DFT results

Formula	Space group	Method	Cell volume per atom [A^3/atom]	experiment
monoclinic molybdic oxide	Pc	r2SCAN+rVV10	13	MoO3 (Pnma): volume 12.69 Å³/atom (diffraction)
hexagonal SrNiSb	P-6m2	r2SCAN+rVV10	25	-
tetragonal ScCo4Al8	I4/mmm	r2SCAN	14	-
monoclinic InTiPSe5	C2/m	r2SCAN+rVV10	27	-
tetragonal Ti2NiIr2AuAl2	P-4m2	r2SCAN	14	-
tetragonal La2Ir3AuAs4	P-4m2	r2SCAN	19	-
monoclinic Y2GaSi2	C2/m	r2SCAN	21	-
orthorhombic ScHfNi2	Amm2	r2SCAN	16	-